At the PBE+D3(BJ) level, ordered WS$_{1.5}$Se$_{0.5}$ (P3m1, no. 156) (under uniaxial strain of +3% in the [11$\bar{2}$0] direction) shows an atomic volume of 18.3 A^3/atom.

According to PET-OMat-S (machine-learned potential), NiPd (C2/m, no. 12) has an atomic volume of 13.2 A^3/atom.

At the r²SCAN level, CaMg$_{2}$Pb (P4/mmm, no. 123) shows an atomic volume of 27.8 A^3/atom.

According to SevenNet-0 (machine-learned potential), HfN (P6$_{3}$/mmc, no. 194) has an atomic volume of 11.7 A^3/atom. When HfN (Fm-3m) is measured, the volume is 11.53 Å³/atom (diffraction).

According to PBEsol, Bi$_{4}$N$_{3}$F$_{3}$ (C2/m, no. 12) has an atomic volume of 16.7 A^3/atom.

According to PBE+D3(BJ), ordered InSe$_{0.75}$S$_{0.25}$ (P3m1, no. 156) has an atomic volume of 28.2 A^3/atom.

At the WC level, B2 TiZn (Pm$\bar{3}$m, no. 221) (+1.6% biaxial strain parallel to (001)) shows an atomic volume of 14.9 A^3/atom.

At the PBE level, ordered Ta$_{0.5}$Nb$_{0.5}$P (P3m1, no. 156) shows an atomic volume of 19.6 A^3/atom.

At the PBE+D3(BJ) level, ordered W$_{0.75}$Mo$_{0.25}$S$_{2}$ (Pmm2, no. 25) shows an atomic volume of 17.4 A^3/atom.

According to PBE, IrNi$_{3}$Si$_{8}$ (Cmmm, no. 65) has an atomic volume of 14.1 A^3/atom.

According to rigid-ion Morse (force field), MgZn2O3 (Imm2) has an atomic volume of 11.8 A^3/atom.

At the GFN1-xTB (tight binding) level, ordered W$_{0.5}$Mo$_{0.5}$SSe (P3m1, no. 156) shows an atomic volume of 18.3 A^3/atom.

According to PBEsol, ScYO$_{3}$ (R3c, no. 161) has an atomic volume of 12.7 A^3/atom.

At the PBE level, LuAl$_{3}$O$_{6}$ (R3, no. 146) (+1.5% biaxial strain parallel to (11$\bar{2}$0)) shows an atomic volume of 10.1 A^3/atom.

At the MACE-MPA-0 (machine-learned potential) level, NbSi$_{4}$C$_{3}$Ge$_{2}$ (P3m1, no. 156) shows an atomic volume of 14.0 A^3/atom.

According to PBEsol, hexagonal CdSe has an atomic volume of 28.0 A^3/atom. When it is measured, the volume is 28.05 Å³/atom (diffraction).

According to CHGNet 0.3.0+D3(BJ) (machine-learned potential), MgZn$_{5}$O$_{6}$ (P3m1, no. 156) (+1% biaxial strain parallel to (0001)) has an atomic volume of 12.2 A^3/atom.

At the PBEsol level, ordered AlSb$_{0.5}$As$_{0.5}$ (P$\bar{4}$m2, no. 115) shows an atomic volume of 26.0 A^3/atom.

According to r²SCAN, KRbCu$_{2}$O$_{3}$ (R$\bar{3}$m, no. 166) (under 3 GPa pressure) has an atomic volume of 20.6 A^3/atom.

According to LDA, orthorhombic SiSe2 (Ibam) (+1% biaxial strain in the (100) plane) has an atomic volume of 26.7 A^3/atom. Experiment gives unstrained SiSe2 (Ibam) a volume of 28.25 Å³/atom (diffraction).

According to PET-MAD-S 1.6 (machine-learned potential), Cu$_{4}$InGe (P$\bar{6}$m2, no. 187) has an atomic volume of 14.1 A^3/atom.

According to SevenNet-0 (machine-learned potential), ZrNbN$_{2}$ (Amm2, no. 38) has an atomic volume of 11.5 A^3/atom.

According to PET-OMAD-S+D3(BJ) (machine-learned potential), B1 LiCl has an atomic volume of 15.4 A^3/atom. Experiment gives it a volume of 17.00 Å³/atom (diffraction).

At the PET-MAD-S 1.6 (machine-learned potential) level, SnSi2O6 (C2) shows an atomic volume of 14.3 A^3/atom.